DFT results

DFT-LDA predicts that rock salt cadmium monoxide (+0.75% [001] uniaxial strain) (remark: without LO-TO splitting) has a highest Γ-point phonon frequency of 276 1/cm. Experimentally, unstrained CdO (rocksalt, Fm-3m) has a highest zone-centre phonon of 262 cm⁻¹ (infrared measurements).

r²SCAN gives Cr₂AlInSe₆ [No. 8] (FM) a net magnetic moment μ of 0.60 μB/atom.

vdW-DF2 predicts that CoNi₄ [No. 71] has a net magnetic moment μ of 0.82 μB/atom.

r²SCAN predicts that Zr₂PbP [No. 194] (-1.5% biaxial strain parallel to (10-10)) has a c-axis lattice parameter of 14.40 Å, a volumetric mass density of 8.060 g/cm³, a mean nearest-neighbour distance of 2.688 Å, a shortest Pb–X distance (X in the first shell) of 3.084 Å, a first-shell Pb bond distance (max.) of 3.086 Å and an out-of-plane strain ε_⊥ for the (10-10) orientation of 2.197 %.

r²SCAN gives SrAuAl₂Ge [No. 107] a formation energy from the elements of -0.64 eV per atom.

HISS predicts that Co₂NiRuAl₄ [No. 25] has a calculated bandgap energy of 0.00 eV.

HSE predicts that NaInSe₂ [No. 122] has a volume per atom of 30.7 Å^3/atom. As measured, NaInSe2 (R-3m) has a volume of 23.79 Å³/atom (diffraction).

r²SCAN gives KLa₂NbO₆ [No. 146] a median energy of optical excitations of 8.433 eV.

GGA-PBEsol predicts that scandium sesquioxide (Sc₂O₃) [No. 160] has a volumetric mass density of 3.775 g/cm³, a mean nearest-neighbour distance of 2.044 Å, a lattice parameter a of 3.392 Å, a c-axis lattice parameter of 18.26 Å and a minimum nearest-neighbour distance for Sc of 1.970 Å. In the lab, Sc2O3 (Ia-3) shows a density of 3.864 g/cm³ (powder, given as specific gravity).

DFT-LDA gives C₁₃H₆F₃I₂N [No. 19] (at 6 GPa) a calculated bandgap energy of 1.50 eV.

GGA-PBEsol predicts that HfPd₄Al₃ [No. 166] (-3% (0001) biaxial strain, out-of-plane dimension fixed) has a DOS within ~0.2 eV of E_F of 0.488 states/eV per atom, an energy relative to the unstrained structure of 35.14 meV per atom and a mean in-plane stress σ_∥ (positive = tensile) of -13.31 GPa.

GGA-PBEsol predicts that TaRhCoZn [No. 216] (+3.6% biaxial strain parallel to (110)) has a DOS within ~0.2 eV of E_F of 0.797 states/eV per atom, a mean carrier speed at the Fermi energy of 2.711 10⁵ m/s, a largest atomic spin magnetic moment of 0.000 μ_B, an energy relative to the unstrained structure of 28.08 meV per atom and a mean in-plane stress σ_∥ (positive = tensile) of 8.093 GPa.

r²SCAN predicts that L12 ScGa3 [Pm-3m] has a DOS within ~0.4 eV of E_F of 0.364 states/eV per atom and a maximum zone-centre phonon frequency ω_max of the modelled cell of 264.2 1/cm.

r²SCAN gives Ca2Pt2Ga [Immm] a DOS within ~0.2 eV of E_F of 0.394 states/eV per atom, an arithmetic mean of the Voigt and Reuss shear moduli of 38.83 GPa, a Young's modulus (Voigt–Reuss–Hill average) of 101.6 GPa, a Poisson's ratio (Hill) of 0.308, a longitudinal sound velocity v_l (polycrystalline) of 4.057 km/s and a transverse acoustic velocity v_T in polycrystalline form of 2.138 km/s.

OFR2 predicts that titanium(II) chloride (TiCl₂) [No. 42] (+1% biaxial strain parallel to (010)) (remark: doubtful) has an electron effective mass of 1.25 m_e.

MACE-MPA-0 (machine-learned potential) predicts that VCo₃ [No. 139] (remark: without LO-TO splitting) has a highest Γ-point phonon frequency of 226 1/cm.

GGA-PBEsol predicts that Pd₃Te₂ [No. 63] has a formation energy from the elements of -0.35 eV per atom.

evGW0@r2SCAN gives CsRbCdNiF6 [F-43m] (spins alternating (111) planes) a calculated bandgap energy of 6.54 eV.

GGA-PBEsol predicts that stannite Cu₂ZnSiTe₄ [No. 121] (+2.4% biaxial strain parallel to (001)) has a volume per atom of 26.4 Å^3/atom.

r²SCAN predicts that KCuMnCl6 [P312] has a volumetric mass density of 2.602 g/cm³, a mean nearest-neighbour distance of 2.486 Å, a lattice parameter a of 6.296 Å and a mean bond length between the Cu site and its 6 nearest neighbours of 2.408 Å.

HSE06+D3 gives Si2H6O2S [Cmcm] (remark: doubtful: two programs disagree under rVV10) a volume per atom of 13.8 Å^3/atom.

GGA-PBEsol predicts that LaCuSb2O7Cl [P4/mmm] (at 6 GPa) (remark: doubtful: the average over energy may be far from the value at the Fermi level itself, and can even change the other way) has a DOS within ~0.4 eV of E_F of 0.432 states/eV per atom.

SevenNet-0 (machine-learned potential) gives Mn₅CoIn₆ [No. 71] an arithmetic mean of the Voigt and Reuss shear moduli of 26.43 GPa, a Young's modulus (Voigt–Reuss–Hill average) of 69.27 GPa, a Poisson's ratio (Hill) of 0.310, a longitudinal sound velocity v_l (polycrystalline) of 3.637 km/s, a transverse acoustic velocity v_T in polycrystalline form of 1.907 km/s and a θ_D^el of 236.0 K.

HSE predicts that Mg2MoO5 [C2] has a calculated bandgap energy of 3.86 eV.